formula  symmetry  case  theory  remark  result  measured
Zn2STe  R3m  -1% uniaxial strain along [0001]  PBEsol on HSE06 bands+SOC  -  directionally averaged electron mobility at 300 K 476.5 cm2/V·s; electron mobility parallel to the applied stress at 300 K 495.1 cm2/V·s; μn (⊥ stress, avg., 300 K) 467.2 cm2/V·s; direction-averaged hole drift mobility at 300 K 188.2 cm2/V·s; hole mobility along the stress direction at 300 K 42.17 cm2/V·s; average hole mobility perpendicular to the stress at 300 K 261.2 cm2/V·s  -
AlN  F-43m  -  PBEsol on HSE06 bands+SOC  -  directionally averaged electron mobility at 300 K 604.1 cm2/V·s; direction-averaged hole drift mobility at 300 K 26.51 cm2/V·s  AlN (P63mc): electron mobility = 426 cm²/(V s), hole mobility = 14 cm²/(V s) (298 K)
ZnO  F-43m  -2% biaxial strain in the (111) plane  PBEsol on HSE06 bands+SOC  -  directionally averaged electron mobility at 300 K 284.3 cm2/V·s; μn (∥ strain plane, avg., 300 K) 271.1 cm2/V·s; μe,⊥(300 K) along the strain-plane normal 310.7 cm2/V·s  unstrained ZnO (adamantine, P63mc): electron mobility = 200 cm²/(V s) (300 K, Hall mobility)
zinc-blende CdSe  F-43m  -1% biaxial strain in the (001) plane  PBEsol on HSE06 bands+SOC  -  directionally averaged electron mobility at 300 K 766.8 cm2/V·s; μn (∥ strain plane, avg., 300 K) 765.4 cm2/V·s; μe,⊥(300 K) along the strain-plane normal 769.7 cm2/V·s; direction-averaged hole drift mobility at 300 K 55.73 cm2/V·s; average μh in the strain plane at 300 K 59.65 cm2/V·s; mobility of holes along the normal to the strained plane at T = 300 K 47.88 cm2/V·s  unstrained CdSe (zincblende, F-43m): hole mobility = 10 cm²/(V s) (intrinsic); unstrained CdSe (β, F-43m): electron mobility = 500 cm²/(V s) (single crystal, 300 K, largest measured, nearly pure)
YGaN2  P-4m2  biaxially strained by -1% in the (001) plane  PBEsol on HSE06 bands+SOC  doubtful  directionally averaged electron mobility at 300 K 449.5 cm2/V·s; μn (∥ strain plane, avg., 300 K) 433.5 cm2/V·s; μe,⊥(300 K) along the strain-plane normal 481.4 cm2/V·s; direction-averaged hole drift mobility at 300 K 38.84 cm2/V·s; average μh in the strain plane at 300 K 27.71 cm2/V·s; mobility of holes along the normal to the strained plane at T = 300 K 61.10 cm2/V·s  -
NaInSe2  R-3m  -  PBEsol on HSE06 bands+SOC  -  directionally averaged electron mobility at 300 K 78.15 cm2/V·s; mobility of electrons within the basal plane at T = 300 K 86.06 cm2/V·s; c-axis electron mobility at 300 K 62.32 cm2/V·s; direction-averaged hole drift mobility at 300 K 10.43 cm2/V·s; mobility of holes parallel to the basal plane at T = 300 K 14.53 cm2/V·s; 300 K hole mobility along the crystallographic c axis 2.226 cm2/V·s  -
cubic BAs  F-43m  under 5 GPa  PBEsol on HSE06 bands+SOC  -  directionally averaged electron mobility at 300 K 1414 cm2/V·s; direction-averaged hole drift mobility at 300 K 2108 cm2/V·s  -
H2CdO2  P-3m1  biaxially strained by -2.4% in the (0001) plane  PBEsol on HSE06 bands+SOC  -  directionally averaged electron mobility at 300 K 116.8 cm2/V·s; μn (∥ strain plane, avg., 300 K) 129.0 cm2/V·s; μe,⊥(300 K) along the strain-plane normal 92.48 cm2/V·s  -
MgZnSSe  Pmm2  -  PBEsol on HSE06 bands+SOC  -  directionally averaged electron mobility at 300 K 345.4 cm2/V·s; μn (∥ strain plane, avg., 300 K) 357.4 cm2/V·s; μe,⊥(300 K) along the strain-plane normal 321.4 cm2/V·s; direction-averaged hole drift mobility at 300 K 34.35 cm2/V·s; average μh in the strain plane at 300 K 43.35 cm2/V·s; mobility of holes along the normal to the strained plane at T = 300 K 16.36 cm2/V·s  -
GaAlO3  R3m  biaxially strained by +0.5% in the (0001) plane  PBEsol on HSE06 bands+SOC  -  directionally averaged electron mobility at 300 K 93.01 cm2/V·s; μn (∥ strain plane, avg., 300 K) 106.5 cm2/V·s; μe,⊥(300 K) along the strain-plane normal 66.05 cm2/V·s  -
Al2PAs  P3m1  +1.2% biaxial strain in the (0001) plane  PBEsol on HSE06 bands+SOC  -  directionally averaged electron mobility at 300 K 259.1 cm2/V·s; μn (∥ strain plane, avg., 300 K) 339.6 cm2/V·s; μe,⊥(300 K) along the strain-plane normal 97.94 cm2/V·s; direction-averaged hole drift mobility at 300 K 192.9 cm2/V·s; average μh in the strain plane at 300 K 246.7 cm2/V·s; mobility of holes along the normal to the strained plane at T = 300 K 85.42 cm2/V·s  -
ordered Mg0.5Zn0.5Se  R-3m  -2.4% [0001] uniaxial strain  PBEsol on HSE06 bands+SOC  -  directionally averaged electron mobility at 300 K 173.5 cm2/V·s; electron mobility parallel to the applied stress at 300 K 169.4 cm2/V·s; μn (⊥ stress, avg., 300 K) 175.5 cm2/V·s; direction-averaged hole drift mobility at 300 K 16.69 cm2/V·s; hole mobility along the stress direction at 300 K 34.13 cm2/V·s; average hole mobility perpendicular to the stress at 300 K 7.965 cm2/V·s  -
AlSb  F-43m  at 2 GPa  PBEsol on HSE06 bands+SOC  -  directionally averaged electron mobility at 300 K 359.1 cm2/V·s; direction-averaged hole drift mobility at 300 K 498.6 cm2/V·s  AlSb (F-43m) at ambient pressure: electron mobility = 200 cm²/(V s) (295 K, Hall mobility); AlSb (ZnS type, F-43m) at ambient pressure: hole mobility = 420 cm²/(V s)
SnO2  P-3m1  -  PBEsol on HSE06 bands+SOC  -  directionally averaged electron mobility at 300 K 325.9 cm2/V·s; mobility of electrons within the basal plane at T = 300 K 369.4 cm2/V·s; c-axis electron mobility at 300 K 238.8 cm2/V·s  SnO2 (P42/mnm): electron mobility = 240 cm²/(V s) (single crystal, 295 K, Hall mobility, Hall effect), electron mobility = 260 cm²/(V s) (approximate); SnO2 (phase not stated): electron mobility = 240 cm²/(V s) (highest reported value)
SrGaGeH  P3m1  +3% biaxial strain in the (0001) plane  PBEsol on HSE06 bands+SOC  -  directionally averaged electron mobility at 300 K 5921 cm2/V·s; μn (∥ strain plane, avg., 300 K) 7591 cm2/V·s; μe,⊥(300 K) along the strain-plane normal 2581 cm2/V·s; direction-averaged hole drift mobility at 300 K 468.3 cm2/V·s; average μh in the strain plane at 300 K 492.2 cm2/V·s; mobility of holes along the normal to the strained plane at T = 300 K 420.5 cm2/V·s  -
Ga2AlBN4  P-42m  biaxially strained by +0.75% in the (001) plane  PBEsol on HSE06 bands+SOC  -  directionally averaged electron mobility at 300 K 944.9 cm2/V·s; μn (∥ strain plane, avg., 300 K) 934.3 cm2/V·s; μe,⊥(300 K) along the strain-plane normal 966.1 cm2/V·s; direction-averaged hole drift mobility at 300 K 70.82 cm2/V·s; average μh in the strain plane at 300 K 71.38 cm2/V·s; mobility of holes along the normal to the strained plane at T = 300 K 69.69 cm2/V·s  -
ordered In0.5Ga0.5N  R-3m  biaxially strained by -2% in the (0001) plane  PBEsol on HSE06 bands+SOC  -  directionally averaged electron mobility at 300 K 703.0 cm2/V·s; μn (∥ strain plane, avg., 300 K) 687.6 cm2/V·s; μe,⊥(300 K) along the strain-plane normal 733.6 cm2/V·s; direction-averaged hole drift mobility at 300 K 71.30 cm2/V·s; average μh in the strain plane at 300 K 87.58 cm2/V·s  -
rhombohedral Al4C3  R-3m  -  PBEsol on HSE06 bands+SOC  -  directionally averaged electron mobility at 300 K 250.3 cm2/V·s; mobility of electrons within the basal plane at T = 300 K 311.5 cm2/V·s; c-axis electron mobility at 300 K 127.7 cm2/V·s; electron mobility parallel to the applied stress at 300 K 127.7 cm2/V·s; μn (⊥ stress, avg., 300 K) 311.5 cm2/V·s; direction-averaged hole drift mobility at 300 K 22.76 cm2/V·s  -
cubic ZnS  -  biaxially strained by +1% in the (001) plane  PBEsol on HSE06 bands+SOC  -  directionally averaged electron mobility at 300 K 448.7 cm2/V·s; μn (∥ strain plane, avg., 300 K) 448.4 cm2/V·s; μe,⊥(300 K) along the strain-plane normal 449.3 cm2/V·s; direction-averaged hole drift mobility at 300 K 55.18 cm2/V·s; average μh in the strain plane at 300 K 50.84 cm2/V·s; mobility of holes along the normal to the strained plane at T = 300 K 63.86 cm2/V·s  ZnS (cubic, -43m, F-43m): electron mobility = 165 cm²/(V s) (300 K, undoped); unstrained ZnS (β, zincblende, F-43m): hole mobility = 10 cm²/(V s)
MgO  Fm-3m  under +4.5% shear between [110] and [001]  PBEsol on HSE06 bands+SOC  -  directionally averaged electron mobility at 300 K 291.1 cm2/V·s  unstrained MgO (Fm-3m): electron mobility = 10 cm²/(V s)
B1 SrS  -  under +4.5% shear between [001] and [110]  PBEsol on HSE06 bands+SOC  -  directionally averaged electron mobility at 300 K 56.25 cm2/V·s  -
ordered Ge0.5Si0.5C  P-4m2  -  PBEsol on HSE06 bands+SOC  doubtful  directionally averaged electron mobility at 300 K 1332 cm2/V·s; mobility of electrons within the basal plane at T = 300 K 1004 cm2/V·s; μn (⊥ stress, avg., 300 K) 1004 cm2/V·s; direction-averaged hole drift mobility at 300 K 375.6 cm2/V·s; mobility of holes parallel to the basal plane at T = 300 K 379.1 cm2/V·s; 300 K hole mobility along the crystallographic c axis 368.6 cm2/V·s  -
HfSiC2  P3m1  -1.6% biaxial strain in the (0001) plane  PBEsol on HSE06 bands+SOC  -  directionally averaged electron mobility at 300 K 516.3 cm2/V·s; μn (∥ strain plane, avg., 300 K) 713.0 cm2/V·s; μe,⊥(300 K) along the strain-plane normal 123.0 cm2/V·s; direction-averaged hole drift mobility at 300 K 140.5 cm2/V·s; average μh in the strain plane at 300 K 172.3 cm2/V·s; mobility of holes along the normal to the strained plane at T = 300 K 77.00 cm2/V·s  -
diamond-cubic Ge  -  under 0.5 GPa  PBEsol on HSE06 bands+SOC  -  directionally averaged electron mobility at 300 K 3223 cm2/V·s; direction-averaged hole drift mobility at 300 K 1863 cm2/V·s  Ge (Fd-3m) at ambient pressure: electron mobility = 3900 cm²/(V s) (low field); Ge (cubic, Fd-3m) at ambient pressure: hole mobility = 1900 cm²/(V s) (300 K)
wurtzite MgS  P63mc  -  PBEsol on HSE06 bands+SOC  -  directionally averaged electron mobility at 300 K 189.8 cm2/V·s; mobility of electrons within the basal plane at T = 300 K 205.4 cm2/V·s; c-axis electron mobility at 300 K 158.5 cm2/V·s; direction-averaged hole drift mobility at 300 K 16.16 cm2/V·s; mobility of holes parallel to the basal plane at T = 300 K 8.137 cm2/V·s; 300 K hole mobility along the crystallographic c axis 32.20 cm2/V·s  -
ZnTe  F-43m  biaxially strained by -0.5% in the (111) plane  PBEsol on HSE06 bands+SOC  -  directionally averaged electron mobility at 300 K 1455 cm2/V·s; μn (∥ strain plane, avg., 300 K) 1445 cm2/V·s; μe,⊥(300 K) along the strain-plane normal 1476 cm2/V·s; direction-averaged hole drift mobility at 300 K 194.3 cm2/V·s; average μh in the strain plane at 300 K 228.8 cm2/V·s; mobility of holes along the normal to the strained plane at T = 300 K 125.3 cm2/V·s  ZnTe (F-43m): hole mobility = 0.01 m²/(V s) (300 K, p-type); unstrained ZnTe (zincblende, F-43m): electron mobility = 340 cm²/(V s) (300 K, intrinsic)
CdZnS2  P-4m2  -1.2% biaxial strain in the (001) plane  PBEsol on HSE06 bands+SOC  -  directionally averaged electron mobility at 300 K 401.2 cm2/V·s; μn (∥ strain plane, avg., 300 K) 401.1 cm2/V·s; μe,⊥(300 K) along the strain-plane normal 401.5 cm2/V·s; direction-averaged hole drift mobility at 300 K 48.70 cm2/V·s; average μh in the strain plane at 300 K 49.69 cm2/V·s; mobility of holes along the normal to the strained plane at T = 300 K 46.74 cm2/V·s  -
SrAlGeH  P3m1  biaxially strained by +2% in the (0001) plane  PBEsol on HSE06 bands+SOC  -  directionally averaged electron mobility at 300 K 237.4 cm2/V·s; μn (∥ strain plane, avg., 300 K) 313.3 cm2/V·s; μe,⊥(300 K) along the strain-plane normal 85.73 cm2/V·s; direction-averaged hole drift mobility at 300 K 226.6 cm2/V·s; average μh in the strain plane at 300 K 258.9 cm2/V·s; mobility of holes along the normal to the strained plane at T = 300 K 162.0 cm2/V·s  -
ordered Sc0.5Al0.5N  R3m  +0.8% [1-100] uniaxial strain  PBEsol on HSE06 bands+SOC  -  directionally averaged electron mobility at 300 K 39.05 cm2/V·s; electron mobility parallel to the applied stress at 300 K 27.19 cm2/V·s; μn (⊥ stress, avg., 300 K) 44.99 cm2/V·s  -
GaBPSb  P3m1  -  PBEsol on HSE06 bands+SOC  -  directionally averaged electron mobility at 300 K 169.6 cm2/V·s; mobility of electrons within the basal plane at T = 300 K 176.7 cm2/V·s; c-axis electron mobility at 300 K 155.4 cm2/V·s; μn (∥ strain plane, avg., 300 K) 176.7 cm2/V·s; μe,⊥(300 K) along the strain-plane normal 155.4 cm2/V·s; direction-averaged hole drift mobility at 300 K 1832 cm2/V·s  -
rock-salt CaSe  Fm-3m  +2% uniaxial strain along [001]  PBEsol on HSE06 bands+SOC  -  directionally averaged electron mobility at 300 K 68.56 cm2/V·s; electron mobility parallel to the applied stress at 300 K 69.18 cm2/V·s; μn (⊥ stress, avg., 300 K) 68.25 cm2/V·s; direction-averaged hole drift mobility at 300 K 41.25 cm2/V·s; hole mobility along the stress direction at 300 K 37.23 cm2/V·s; average hole mobility perpendicular to the stress at 300 K 43.26 cm2/V·s  -
ordered Ga0.5Al0.5N  P4/mmm  -  PBEsol on HSE06 bands+SOC  -  directionally averaged electron mobility at 300 K 1006 cm2/V·s; mobility of electrons within the basal plane at T = 300 K 915.7 cm2/V·s; c-axis electron mobility at 300 K 1186 cm2/V·s; electron mobility parallel to the applied stress at 300 K 915.7 cm2/V·s; μn (⊥ stress, avg., 300 K) 1051 cm2/V·s  Ga0.5Al0.5N (alloy, P63mc): electron mobility = 33.6 cm²/(V s) (film, doped, 1.4e+18 carriers per cm³, 295 K, Hall mobility, van der Pauw Hall effect)